Nb<sub>3</sub>Ga<sub>2</sub>C (001) surface (space group #213), 3.5 Å thick by SOGGA -> computed band-gap energy 0.00 eV
LaYPS (space group R3m) by GGA-PBEsol -> density of states N(E) averaged over approximately E<sub>F</sub> ± 0.2 eV 0.332 states/eV per atom, mean Fermi speed 7.090 10⁵ m/s, G<sub>VRH</sub> 52.93 GPa, VRH Young's modulus 132.5 GPa, second-order elastic constant C<sub>11</sub> 155.6 GPa, second-order elastic constant C<sub>12</sub> 45.41 GPa
Ti<sub>4</sub>AlN<sub>3</sub> MAX phase by r2SCAN50 (remark: doubtful) -> computed maximum bandgap in the neighbourhood of the Fermi energy 1.107 eV, computed ε(lowest unoccupied) − ε(highest occupied) 1.107 eV; vs experimental value: band gap = 0 eV (a metal, no gap)
Sc3Ga4Ge2 (space group P-62m) by PET-MAD-S 1.6 (machine-learned potential) -> G<sub>VRH</sub> 32.84 GPa, VRH Young's modulus 86.63 GPa, second-order elastic constant C<sub>11</sub> 130.2 GPa, second-order elastic constant C<sub>12</sub> 69.70 GPa, second-order elastic constant C<sub>13</sub> 44.14 GPa, second-order elastic constant C<sub>33</sub> 141.6 GPa
Ba<sub>2</sub>BiNbO<sub>6</sub> (space group #12), point defect Zn<sub>Bi</sub>, on 1 of 4 sublattice sites by PET-OMAD-S+D3(BJ) (machine-learned potential) -> substitution energy -0.09 eV
ScAgP<sub>2</sub>Se<sub>6</sub> (space group #163), 2D form, 1-layer by DFT-LDA -> ionisation energy 5.77 eV
CdGaAsS (space group R3m) by MS-B86bl -> CBM effective mass 0.06 mₑ
Sr<sub>2</sub>AuAl (space group #160), neutral point defect V<sub>Sr</sub> (site 2 of 2), calculated in a cell of 52 atoms by r²SCAN -> average outward movement of the atoms coordinating the defect site -0.029 Å, maximum host-atom displacement 0.119 Å
ZnS (space group P3m1), Fe substituting for Zn (site 1 of 8), 1 in 24 by r²SCAN (remark: doubtful: the run may have ended in a false, metastable or unconverged electronic or spin state) -> computed maximum bandgap in the neighbourhood of the Fermi energy 1.070 eV, computed ε(lowest unoccupied) − ε(highest occupied) 0.000 eV; vs experimental value: undoped ZnS (zinc blende, F-43m): band gap = 3.7 eV
NbVI<sub>6</sub> (space group #162), neutral point defect Vac<sub>I</sub>, calculated in a cell of 24 atoms by r2SCAN+D3(BJ) -> computed ε(lowest unoccupied) − ε(highest occupied) 0.000 eV
stannite-type Cu<sub>2</sub>ZnSnS<sub>4</sub> by MACE-MPA-0 (machine-learned potential) -> second-order elastic constant C<sub>44</sub> 37.52 GPa, VRH Poisson's ratio 0.330, polycrystalline P-wave velocity 4.743 km/s, transverse sound velocity v<sub>t</sub> of the polycrystalline aggregate 2.390 km/s, Debye temperature Θ<sub>D</sub> from the average sound velocity 292.0 K; vs experimental value: Cu2ZnSnS4 (I-4): Debye temperature = 302 K (single crystal, calorimetric, heat capacity below 7 K)
Ga3AlP3Sb (space group Pmm2), neutral Al-on-Sb antisite, 32-atom cell, from the pure elements by r2SCAN+D4 (remark: doubtful) -> E<sub>f</sub> 1.28 eV
ζ′-Au<sub>5</sub>Sn, point defect Ca<sub>Sn</sub>, on 1 of 4 sublattice sites by GGA-PBEsol (remark: doubtful) -> substitution energy -1.60 eV
LiFeO3 (space group Pnna), (100) surface, 7.1 Å film by r²SCAN (remark: not the ground state) -> ionisation energy 7.06 eV
BaPdGe (space group P213), (110) surface, 14.3 Å film by r²SCAN -> surface energy per unit area 0.83 J/m^2
Ta4AlC3 (space group P63/mmc), O substituting for C (site 2 of 2), 4.17% O by r2SCAN+D3(BJ) -> density of states N(E) averaged over approximately E<sub>F</sub> ± 0.4 eV 0.316 states/eV per atom